LaAsTe (space group Pnma), neutral La interstitial, 24-atom cell, from the pure elements by r2SCAN meta-GGA (remark: doubtful: it includes the strain energy of another functional's geometry) => E_f 2.76 eV
LaTe3, S on the Te site (5-fold site) in a sheet, substituted fraction x = 1/24 by DFT (PBE) => density of states within about 0.4 eV of the Fermi energy 0.253 states/eV per atom
HfSSe (space group C2/m), sheet, 1 layer by r2SCAN+D3(BJ) => ionization energy 6.18 eV
AgCl2Cu (space group P3m1, No. 156), (11-20)-oriented surface, d_slab = 3.9 Å by HSEsol => CBM depth below vacuum 3.37 eV
CuW (space group P4/mmm, No. 123), (110)-oriented surface, d_slab = 7.5 Å by DFT (PBE) => ⟨d_NN⟩ 2.573 Å, film thickness t from the outermost nuclear positions 5.503 Å, shortest interatomic distance 2.536 Å
AlAs3GaIn (space group Imm2, No. 44) by DFT (PBE) => calculated smallest direct gap 0.513 eV
Cd4O8SiSn (space group P2/m, No. 10) by DFT (PBEsol) => average volume per atom 11.8 Å³/atom
MnFe6Co (space group P4/mmm), Ir substituting for Co, 1 in 4 by AM05 (remark: doubtful: it includes the strain energy of another functional's geometry) => substitutional energy 0.21 eV
S3SeZr2, atomically thin sheet by HSE06@PBE => ionization energy 6.68 eV
rutile CrO2 (space group P42/mnm) by MACE-MPA-0 (machine-learned potential) => average volume per atom 10.1 Å³/atom [experiment: volume 9.50 Å³/atom (diffraction)]
AlInP2 (space group P3m1, No. 156), neutral Al on the P site (next to 4 Al), 32 atoms per supercell by DFT-LDA => calculated largest E_g near the Fermi energy 0.260 eV, calculated E_LUMO − E_HOMO 0.000 eV [experiment: In0.5Al0.5P (zincblende random alloy, F-43m): smallest direct gap 2.6 eV (film, low-temperature optical absorption)]
GeSiW (space group I4mm, No. 107), (110)-oriented surface, d_slab = 9.3 Å by revPBE => density of states within about 0.2 eV of the Fermi energy 0.599 states/eV per atom
Sr2N (space group R-3m), (11-20) surface, 3.8 Å film by DFT (PBEsol) => surface energy 0.45 J m-2
Al5Ni2 (space group C2/m, No. 12) by EAM (force field) (remark: doubtful: it relaxed to a cell whose proportions differ from the given one's by over 8%) => average volume per atom 13.6 Å³/atom
LiCuAl10O16 (space group P2/m), Zn substituting for Al (site 4 of 5), 1 in 10 by r2SCAN meta-GGA => total magnetic moment per cell 1 Bohr magnetons, maximum local spin moment 0.686 Bohr magnetons
W3Mo2 (space group Fmmm), (010) surface, 4.4 Å film by PET-OMAD-S (machine-learned potential) => surface energy 3.16 J m-2